Calculated properties

rhombohedral Sc$_{2}$Mg$_{3}$O$_{6}$ (space group R3m, no. 160) by MACE-MPA-0 (machine-learned potential) => V/N 12.5 Å³ per atom
C16H16N2S4 (space group P-1) by r2SCAN+D3(BJ) => V/N 10.6 Å³ per atom
alpha-AuTi by PBEsol => V/N 16.4 Å³ per atom [experiment: AuTi (Pm-3m): volume 17.23 Å³/atom (diffraction)]
cubic PdBa$_{4}$ (space group Pm-3m, no. 221) by HISS => V/N 55.1 Å³ per atom
A15 PbV$_{3}$ by PET-OMat-S (machine-learned potential) => V/N 15.9 Å³ per atom [experiment: volume 15.04 Å³/atom (diffraction)]
cubic MgCu$_{4}$Zr (space group F-43m, no. 216) by LDA => V/N 13.6 Å³ per atom
triclinic Cu$_{2}$AgPTe$_{4}$ (space group P1, no. 1) by PBEsol => V/N 26.0 Å³ per atom
orthorhombic RuUB$_{4}$ (space group Cmmm, no. 65), +3% [001] uniaxial strain by r2SCAN => V/N 10.2 Å³ per atom
tetragonal Pt$_{2}$MnSc (space group P4/mmm, no. 123), biaxial ε$_{∥}$ = -3.6%, (001) plane by SevenNet-0 (machine-learned potential) => V/N 15.9 Å³ per atom
monoclinic Al$_{3}$BNAs$_{3}$ (space group Cm, no. 8) by r2SCAN => V/N 17.3 Å³ per atom
tetragonal Al$_{5}$CoPt$_{4}$ (space group P4/mmm, no. 123) by PET-OMat-S (machine-learned potential) => V/N 14.1 Å³ per atom
triclinic InAlFe$_{3}$Si$_{3}$ (space group P-1, no. 2), biaxial ε$_{∥}$ = -1%, (001) plane by PBEsol => V/N 12.6 Å³ per atom
CuAl2-type CuIn$_{2}$ (space group I4/mcm, no. 140) by PBEsol => V/N 19.0 Å³ per atom
Ba2In7Sn (space group P-4m2) by PBEsol => V/N 29.4 Å³ per atom
hexagonal NbTaC$_{2}$ (space group P-6m2, no. 187), P = 20 GPa by PBEsol => V/N 10.4 Å³ per atom
cubic ZnMnIn$_{2}$F$_{6}$ (space group Fm-3m, no. 225), -2% [110] uniaxial strain by r2SCAN => V/N 14.5 Å³ per atom
rhombohedral ZnCuNiSr (space group R3m, no. 160) by PBEsol => V/N 19.4 Å³ per atom
triclinic pentacene (space group P-1, no. 2), P = 1 GPa by rVV10 (remark: doubtful: the cell isn't fully relaxed) => V/N 8.6 Å³ per atom [experiment: C22H14 (P-1) at ambient pressure: volume 9.19 Å³/atom (90 K, diffraction)]
Y4SnSbS2 (space group P2/m), -2.4% biaxial strain in the (010) plane by PBEsol => V/N 23.8 Å³ per atom
monoclinic ReTa$_{4}$Se$_{10}$ (space group Cm, no. 8) by rVV10 => V/N 22.4 Å³ per atom
rhombohedral Y$_{4}$SeO$_{2}$ (space group R-3m, no. 166) by PBEsol => V/N 18.9 Å³ per atom
Ta7Mo (space group P4/mmm) by PBEsol => V/N 17.3 Å³ per atom
monoclinic MnMg$_{2}$IBr$_{5}$ (space group Cm, no. 8), nonmagnetic calculation by r2SCAN+rVV10 => V/N 26.4 Å³ per atom
orthorhombic Ni$_{2}$ZnLu$_{2}$ (space group Immm, no. 71), -3% [100] uniaxial strain by HISS => V/N 17.4 Å³ per atom
Fe6Ga2N (space group P4/mmm), +0.8% biaxial strain in the (001) plane by PBEsol => V/N 10.8 Å³ per atom
monoclinic Cd$_{6}$S$_{2}$Se$_{3}$Te (space group Pm, no. 6) by PET-MAD-S 1.6 (machine-learned potential) => V/N 28.6 Å³ per atom
ZrTl6 (space group Fm-3m) by LDA => V/N 26.2 Å³ per atom
MgBe3Se4 (space group P-43m), -3% biaxial strain in the (001) plane by B1WC => V/N 18.3 Å³ per atom
MoAl3 (space group P63/mmc) by MACE-MPA-0 (machine-learned potential) => V/N 14.7 Å³ per atom [experiment: MoAl3 (Cm): volume 15.11 Å³/atom (diffraction)]
Rh2CoPtAl4 (space group R-3m) by PBEsol => V/N 13.0 Å³ per atom
trigonal In$_{5}$Au$_{3}$Ag$_{3}$Sn (space group P3m1, no. 156) by r2SCAN => V/N 22.7 Å³ per atom
trigonal In$_{6}$P$_{3}$AsSb$_{2}$ (space group P3m1, no. 156) by PET-OMat-S (machine-learned potential) => V/N 30.2 Å³ per atom